Computed values

4H-Cu by EAM (force field) -> volume 11.9 Å³/atom; vs experimental value: Cu (Fm-3m): volume = 11.79 Å³/atom (293 K, diffraction)
Na2ScBiSb (P4/nmm), +0.8% biaxial strain in the (001) plane by PET-OMat-S (machine-learned potential) -> energy relative to the unstrained cell 1.308 meV/atom, mean in-plane stress, positive in tension 0.807 GPa
TaWO4 (Pmmm, orthorhombic) by GGA-PBEsol -> volume 11.4 Å³/atom
BiSb3Se3Te3 (R3m) by PBE+D3(BJ) -> energy of formation -0.23 eV/atom
ScVAs2 (R-3m, rhombohedral), (0001)-plane biaxial strain: +0.8% by PET-OMat-S (machine-learned potential) -> energy relative to the unstrained cell 0.801 meV/atom, mean in-plane stress, positive in tension 0.864 GPa
V2Sn2S7Se (P3m1, trigonal), -1% axial strain in the [11-20] direction by PBE+D3(BJ) -> volume 19.9 Å³/atom
KMnP (P4/nmm, tetragonal), (001)-plane biaxial strain: +3% by GGA-PBE (remark: not the ground state) -> net moment 0.53 μB/atom
ordered W0.5Mo0.5O3 (P4/n, tetragonal) by PW91 (remark: doubtful: it includes the strain energy of another functional's geometry) -> energy of formation -2.09 eV/atom
YSc2In2N5 (Imm2, orthorhombic), (001)-plane biaxial strain: +1.6% by GGA-PBEsol -> volume 12.6 Å³/atom
B31 NiSi, (001)-plane biaxial strain: +0.8% by GGA-PBEsol -> volume 11.9 Å³/atom; vs experimental value: unstrained NiSi (Pnma): volume = 12.15 Å³/atom (diffraction)
ordered Sc0.5Al0.5N (C2/m, monoclinic), (001)-plane biaxial strain: +2% by GGA-PBEsol -> longest distance from Sc to its first shell of neighbours 2.238 Å, strain normal to the (001) plane -1.221 %
L10 FePt (P4/mmm, tetragonal), +1.6% biaxial strain in (001), no Poisson relaxation by r²SCAN -> net moment 1.80 μB/atom; vs experimental value: unstrained FePt (P4/mmm): net moment = 1.7 μB/atom
KLiNb2O6 (R3, rhombohedral) by MACE-MPA-0 (machine-learned potential) (remark: without LO-TO splitting) -> top optical phonon 864 cm-1
K2Co3TiF12 (R-3m, rhombohedral) by PBE+U -> lattice constant a 7.318 Å, lattice constant c 18.99 Å
t-BaSnF4, +3% axial strain in the [110] direction by PBE+D3(BJ) -> volume 17.6 Å³/atom
YAlO3 (R-3c, rhombohedral) by MACE-MPA-0+D3(BJ) (machine-learned potential) -> energy of formation -3.55 eV/atom; vs experimental value: YAlO3 (perovskite, Pnma): formation enthalpy = -1813.4 kJ/mol (298 K)
GeTe, 2D slab by DFT-LDA -> ionization energy 4.28 eV
PbSiO3 (Pm-3m, cubic) by PBE+SOC -> mean electron mass 0.28 m_e
Co3NiSiGe (Pm, monoclinic), +4.5% biaxial strain in (010), no Poisson relaxation by PET-OMat-S (machine-learned potential) -> energy relative to the unstrained cell 50.93 meV/atom, mean in-plane stress, positive in tension 14.44 GPa
wurtzite BeO (P63mc, hexagonal), (10-10)-plane biaxial strain: +1.6% by GW (G0W0@LDA) -> theoretical band gap 10.29 eV; vs experimental value: unstrained BeO (wurtzite, P63mc): band gap = 10.6 eV
Ta2Mo (P-3m1) by PET-OMAD-S (machine-learned potential) -> bulk modulus 202 GPa
o-HfO2 (Pca21, orthorhombic), +1.5% biaxial strain in (001), no Poisson relaxation by GGA-PBEsol -> mean distance to the nearest neighbour 2.083 Å, shortest distance from O to its first shell of neighbours 2.057 Å, longest distance from O to its first shell of neighbours 2.280 Å
ZrCu2Cd (Fm-3m, cubic) by GGA-PBE -> bulk modulus 115 GPa
B2 PdCu, under 3 GPa by MACE-MPA-0 (machine-learned potential) -> volume 13.5 Å³/atom; vs experimental value: PdCu (Pm-3m) at ambient pressure: volume = 13.34 Å³/atom (diffraction)